DFT results

MoTi3Nb2N6 [P4/mmm] by DFT (PBEsol) -> mean atomic volume 9.8 Å^3/atom
CdSn$_2$Se$_2$Te [C2/c], C2 ordering, 56% unlike pairs by rev-vdW-DF2 -> mean atomic volume 28.8 Å^3/atom
CoPt$_2$NiAl$_4$ [I4mm], (001) plane strained biaxially by +2% by PET-OMat-S (machine-learned potential) -> mean atomic volume 13.5 Å^3/atom
Eu$_2$Mn$_9$Ru$_3$As$_7$ [P$\bar{6}$] by PBE+U -> mean atomic volume 15.0 Å^3/atom
gamma-P$_3$N$_5$ by DFT-LDA -> mean atomic volume 9.1 Å^3/atom [experiment: volume 9.25 Å³/atom (diffraction)]
Hg$_4$Sb [R$\bar{3}$m], at a pressure of 3 GPa by DFT (PBEsol) -> mean atomic volume 22.9 Å^3/atom
perovskite-type RbNbO3 [Amm2] by MACE-MPA-0 (machine-learned potential) -> mean atomic volume 14.6 Å^3/atom [experiment: volume 13.63 Å³/atom (300 K, diffraction)]
YbSi [Cmcm], +2% biaxial strain in the (100) plane by DFT (PBE) -> mean atomic volume 23.9 Å^3/atom
SnMoS$_3$Se [P3m1], at a pressure of 3 GPa by optB88-vdW -> mean atomic volume 20.2 Å^3/atom
NbAs$_2$ [I4/mmm] by DFT-LDA -> mean atomic volume 16.2 Å^3/atom [experiment: NbAs2 (C2/m): volume 18.01 Å³/atom (295 K, diffraction)]
Gd$_3$La$_5$Ir$_2$Pb$_2$ [F$\bar{4}$3m] by PBE+U -> mean atomic volume 30.4 Å^3/atom
Na2KTlF6 [Fm-3m] by DFT (PBEsol) -> mean atomic volume 19.3 Å^3/atom
B2 CoAl by DFT (PBE) -> mean atomic volume 11.7 Å^3/atom
Cd3ZnS2Se2 [Pm], -2.4% biaxial strain in the (001) plane by Stillinger-Weber (force field) -> mean atomic volume 24.1 Å^3/atom
YGaN$_2$ [P4/mmm] by PET-MAD-S 1.6 (machine-learned potential) -> mean atomic volume 12.5 Å^3/atom
beta-GeTe by r2SCAN meta-GGA -> mean atomic volume 26.5 Å^3/atom [experiment: volume 27.16 Å³/atom (diffraction)]
CaF2-type NiSi$_2$, -0.75% uniaxial strain parallel to [110] by DFT (PBE) -> mean atomic volume 13.4 Å^3/atom [experiment: unstrained NiSi2 (Fm-3m): volume 13.17 Å³/atom (diffraction)]
HfZr$_2$NbO$_8$ [P$\bar{4}$m2], (110) plane strained biaxially by -3% by MACE-MPA-0 (machine-learned potential) -> mean atomic volume 10.9 Å^3/atom
Mn$_9$PtNi$_2$ [P4/mmm] by DFT (PBEsol) (remark: not the ground state) -> mean atomic volume 11.1 Å^3/atom
MoRu [Pm-3m] by PET-OMat-S (machine-learned potential) -> mean atomic volume 15.1 Å^3/atom
B1 ZnO by PBE+D3(BJ) -> mean atomic volume 9.9 Å^3/atom [experiment: ZnO (P63mc): volume 11.90 Å³/atom (293 K, diffraction)]
SrCaZrTiO$_6$ [F$\bar{4}$3m] by DFT (PBEsol) -> mean atomic volume 12.7 Å^3/atom
Ag$_2$Bi$_2$SO$_3$ [Imm2] by PBE+D3(BJ) -> mean atomic volume 18.1 Å^3/atom
ZrTi$_2$N$_3$ [I4/mmm], (001) plane strained biaxially by -1% by PET-MAD-S 1.6 (machine-learned potential) -> mean atomic volume 10.4 Å^3/atom
Co$_2$Ag [I4/mcm] by DFT (PBEsol) -> mean atomic volume 13.9 Å^3/atom
Mg$_2$ZnO$_3$ [Immm], (010) plane strained biaxially by -1% by revPBE -> mean atomic volume 9.9 Å^3/atom
TiP [P63/mmc] by MACE-MPA-0 (machine-learned potential) -> mean atomic volume 15.4 Å^3/atom
B2 CoTi [Pm-3m] by PET-OMat-S (machine-learned potential) -> mean atomic volume 13.3 Å^3/atom
Hf3WO8 [C222] by LAK -> mean atomic volume 13.8 Å^3/atom
AuZn [R$\bar{3}$m] by MACE-MPA-0 (machine-learned potential) -> mean atomic volume 16.7 Å^3/atom [experiment: AuZn (Pm-3m): volume 16.23 Å³/atom (diffraction)]
PdNi$_3$Si$_4$ [Pm], (001) plane strained biaxially by +2% by PET-OMat-S (machine-learned potential) -> mean atomic volume 13.1 Å^3/atom
Sr$_2$HfSnO$_6$ [I4/m] by PBE+U -> mean atomic volume 14.0 Å^3/atom